Calculated properties

At the DFT-PBEsol level, BaGa2H2 in P-3m1 (+3% strain along [0001], no Poisson relaxation) (remark: without LO-TO splitting) shows a highest optical phonon frequency at Γ of 1393 cm⁻¹. At the PET-MAD-S 1.6 (machine-learned potential) level, Mg4GaSb in R-3m (remark: without LO-TO splitting) shows a highest optical phonon frequency at Γ of 267 cm⁻¹. According to PBE+D3(BJ), tin monoxide (SnO) in Pmn21 (remark: without LO-TO splitting) has a highest optical phonon frequency at Γ of 463 cm⁻¹. According to DFT-PBEsol, ordered Mg0.75Zn0.25O in Cmmm (-3% (001) biaxial strain) (remark: without LO-TO splitting) has a highest optical phonon frequency at Γ of 591 cm⁻¹. According to SevenNet-0 (machine-learned potential), Ba6SnPbO2 in Fm-3m (remark: without LO-TO splitting) has a highest optical phonon frequency at Γ of 274 cm⁻¹. According to SevenNet-0 (machine-learned potential), RuPdAl2 in P4/mmm (remark: without LO-TO splitting) has a highest optical phonon frequency at Γ of 362 cm⁻¹. According to WC, cubic perovskite cesium lead fluoride (remark: without LO-TO splitting) has a highest optical phonon frequency at Γ of 196 cm⁻¹. At the PET-OMat-S (machine-learned potential) level, Ni2TaSi in P4mm (remark: without LO-TO splitting) shows a highest optical phonon frequency at Γ of 322 cm⁻¹. According to PET-OMat-S (machine-learned potential), ZrCr2N3 in I4/mmm (remark: not the ground state; without LO-TO splitting) has a highest optical phonon frequency at Γ of 593 cm⁻¹. According to DFT-PBE, hexagonal tungsten mononitride in P-6m2 (-1.5% biaxial strain in (11-20), no Poisson relaxation) (remark: without LO-TO splitting) has a highest optical phonon frequency at Γ of 500 cm⁻¹. According to PET-OMat-S (machine-learned potential), tausonite (strontium titanate) (uniaxially strained by -1.5% along [001]) (remark: without LO-TO splitting) has a highest optical phonon frequency at Γ of 534 cm⁻¹. Experimentally, unstrained SrTiO3 (cubic perovskite, Pm-3m) has a highest zone-centre phonon of 546 cm⁻¹ (earlier experimental reports). At the MACE-MPA-0 (machine-learned potential) level, Y2SnSiO7 in Cm (remark: without LO-TO splitting) shows a highest optical phonon frequency at Γ of 915 cm⁻¹. According to PBE+D3(BJ), titanium disulfide (TiS2) in P-3m1 (uniaxially strained by -1.2% along [1-100]) (remark: without LO-TO splitting) has a highest optical phonon frequency at Γ of 385 cm⁻¹. According to r²SCAN+rVV10, α-Sn in Fd-3m (remark: without LO-TO splitting) has a highest optical phonon frequency at Γ of 194 cm⁻¹. When Sn (diamond cubic (alpha-Sn), Fd-3m) is measured, the highest zone-centre phonon is 198 cm⁻¹ (film, 300 K, Raman spectroscopy). According to PET-OMat-S (machine-learned potential), Cu4NH in P-43m (remark: without LO-TO splitting) has a highest optical phonon frequency at Γ of 1234 cm⁻¹. At the MACE-MPA-0 (machine-learned potential) level, Fe2MnNi9 in Cmmm (remark: without LO-TO splitting) shows a highest optical phonon frequency at Γ of 274 cm⁻¹. At the SevenNet-l3i5 (machine-learned potential) level, InAlCdO4 in R3m (remark: without LO-TO splitting) shows a highest optical phonon frequency at Γ of 653 cm⁻¹. According to DFT-PBEsol, Ga5NP3As in Imm2 (remark: without LO-TO splitting) has a highest optical phonon frequency at Γ of 449 cm⁻¹. According to DFT-PBEsol, LaYAl2O6 in R32 (+2.4% uniaxial strain along [11-20]) (remark: without LO-TO splitting) has a highest optical phonon frequency at Γ of 738 cm⁻¹. At the DFT-PBE level, ordered InAs0.5Sb0.5 in P3m1 (remark: without LO-TO splitting) shows a highest optical phonon frequency at Γ of 192 cm⁻¹. According to MACE-MPA-0 (machine-learned potential), InGa5N4As2 in Cm (remark: without LO-TO splitting) has a highest optical phonon frequency at Γ of 469 cm⁻¹. At the MACE-MPA-0 (machine-learned potential) level, TiNb4VN6 in P3m1 (remark: without LO-TO splitting) shows a highest optical phonon frequency at Γ of 520 cm⁻¹. According to CHGNet 0.3.0 (machine-learned potential), AgInO3 in R3m (remark: without LO-TO splitting) has a highest optical phonon frequency at Γ of 528 cm⁻¹. At the DFT (LDA) level, ordered CsNbI1.5Br1.5 in Amm2 (remark: without LO-TO splitting) shows a highest optical phonon frequency at Γ of 295 cm⁻¹. At the MACE-MPA-0 (machine-learned potential) level, PbSrSn2O6 in I-42m (remark: without LO-TO splitting) shows a highest optical phonon frequency at Γ of 671 cm⁻¹. According to PET-MAD-S 1.6 (machine-learned potential), ordered Si0.5Ge0.5 in R3m (remark: without LO-TO splitting) has a highest optical phonon frequency at Γ of 462 cm⁻¹. In the lab, Si0.5Ge0.5 (diamond-type random alloy, Fd-3m) shows a highest zone-centre phonon of 490 cm⁻¹ (film, 300 K, Raman scattering). At the DFT-PBE level, Y3TlZnP4 in P-43m (+1.6% (001) biaxial strain) (remark: without LO-TO splitting) shows a highest optical phonon frequency at Γ of 294 cm⁻¹. At the PET-OMat-S (machine-learned potential) level, Pb3Hf2S7 in I4/mmm (remark: without LO-TO splitting) shows a highest optical phonon frequency at Γ of 375 cm⁻¹. According to PET-MAD-S 1.6+D3(BJ) (machine-learned potential), ordered InSe0.75S0.25 in P3m1 (remark: without LO-TO splitting) has a highest optical phonon frequency at Γ of 273 cm⁻¹. At the DFT-PBE level, a nanosheet of ZrSnS4 (-1% in-plane uniaxial strain perpendicular to the shortest lattice vector) (remark: without LO-TO splitting) shows a highest optical phonon frequency at Γ of 339 cm⁻¹. According to DFT-PBE, SiO2 in I41/amd (-0.8% uniaxial strain along [100]) (remark: without LO-TO splitting) has a highest optical phonon frequency at Γ of 924 cm⁻¹. When unstrained SiO2 (rutile (stishovite), P42/mnm) is measured, the highest zone-centre phonon is 967 cm⁻¹ (Raman scattering). According to rigid-ion Morse (force field), cubic strontium stannate (remark: without LO-TO splitting) has a highest optical phonon frequency at Γ of 722 cm⁻¹.